Calculated properties

Compound	Symmetry	System	Functional	Remark	Result	lab value
rhombohedral barium bismuthate	R-3, rhombohedral	-	AM05	-	volume 17.0 Å³ per atom	volume 16.58 Å³/atom (diffraction)
BaTaNbO6	Cm, monoclinic	-	DFT-LDA	-	calculated band gap 3.40 eV	-
zinc oxide	F-43m, cubic	[001], [110] shear strain component = +2.25%	DFT (PBEsol)	-	lowest optical phonon at the zone centre (negative if imaginary) 383.6 cm⁻¹; mean lattice thermal conductivity at 300 K 53.37 W/(m K); mean lattice thermal conductivity at 300 K with a single isotope of each element 59.77 W/(m K)	unstrained ZnO (P63mc): thermal conductivity 60 W/(m K) (300 K)
dicopper tin trisulfide	Imm2, orthorhombic	-	DFT (r2SCAN)	without LO-TO splitting	top optical phonon 350 cm⁻¹	-
LiTlZrF6	P312	-3% biaxial strain in the (0001) plane	DFT (PBEsol)	-	calculated band gap 5.35 eV	-
ordered BeS0.5Te0.5	I-42d, tetragonal	-	GAM	-	energy of formation -0.09 eV per atom	-
Ta3GaC	Cmcm, orthorhombic	-	optB88-vdW	doubtful: it includes the strain energy of another functional's geometry	energy of formation -0.49 eV per atom	-
K2ThPbSeS3	Pm, monoclinic	-	DFT (PBEsol)	-	volume 28.6 Å³ per atom	-
ordered GeS0.5SeTe0.5	P3m1, trigonal	-	r2SCAN+rVV10	-	volume 23.3 Å³ per atom	-
aluminum monoxycarbide	I-42d, tetragonal	-	DFT (PBEsol)	-	bulk modulus 159 GPa	-
Ti3Ru2PtFe3Al3	Imm2, orthorhombic	-	DFT (r2SCAN)	-	density of states within about 0.4 eV of the Fermi level 0.740 states/eV per atom; shear modulus (Hill average) 116.6 GPa; Young's modulus (Hill average) 296.0 GPa; highest zone-centre vibration of the computed cell 372.9 cm⁻¹; energy of mixing from TiRuFeAl and TiPtFeAl in the F-43m structure -30.50 meV/atom; Poisson's ratio (Hill average) 0.269	-
HfAsBi	P4/nmm, tetragonal	-	mBEEF	-	volume 23.3 Å³ per atom	-
Cr4PtGaS8	F-43m, cubic	-	DFT (PBEsol)	doubtful: the cell is unstable against strain in DFT	elastic constant C11 93.34 GPa; elastic constant C12 117.3 GPa; elastic constant C44 28.77 GPa	-
Ca3AsBrCl2	P4/mmm, tetragonal	-	hybrid DFT (HSE06)	-	calculated smallest direct gap 2.642 eV; hole mass (harmonic mean over directions) 0.429 m_e	-
MgPd5Te	P4/mmm, tetragonal	-	optB86b-vdW	-	volume 17.0 Å³ per atom	-
TiNb2Al9	Fmmm	at 10 GPa	DFT (PBEsol)	-	density of states within about 0.4 eV of the Fermi level 0.271 states/eV per atom	-
ScZrRuFe	F-43m, cubic	-2.25% (001) biaxial strain, out-of-plane dimension fixed	hybrid DFT (HSE06)	without LO-TO splitting	top optical phonon 298 cm⁻¹	-
VCu3	Pm-3m, cubic	at the lattice parameters of VIr3	DFT-LDA	-	density of states within about 0.2 eV of the Fermi level 0.732 states/eV per atom; mean Fermi velocity 3.296 10⁵ m/s; spin polarisation near the Fermi level -7.31 %; largest spin moment on one atom 2.010 μB	-
Na4Ni3Pd3	Cm, monoclinic	-	HISS	doubtful: the cell isn't fully relaxed	volume 20.1 Å³ per atom	-
TaW4Ru	P-3m1, trigonal	-	DFT (PBEsol)	-	lowest optical phonon at the zone centre (negative if imaginary) 109.5 cm⁻¹; resistivity from phonons at 300 K (in the basal plane) 44.14 μΩ cm; resistivity from phonons at 300 K (along c) 30.81 μΩ cm; electron-phonon coupling constant λ 1.031; electrons' mean free path at 300 K 4.258 nm	-
ordered ZrSi0.5Ge0.5O4	I-4m2, tetragonal	-	hybrid DFT (HSE06)	doubtful: it includes the strain energy of another functional's geometry	energy of mixing from ZrSiO4 and ZrGeO4 in the I41/amd structure 5.625 meV/atom	-
Fe2SnSi	Immm	-	PBEsol+DMFT	-	largest lasting moment of a d shell in the paramagnet 0.266 μB; largest instantaneous moment of a d shell 1.661 μB; mass enhancement of the quasiparticles 1.557	-
ScAu2Ga	Fm-3m, cubic	-	DFT (PBEsol)	-	calculated band gap 0.00 eV	-
Li2S	Pnma	-	mTASK	-	calculated smallest direct gap 6.484 eV	-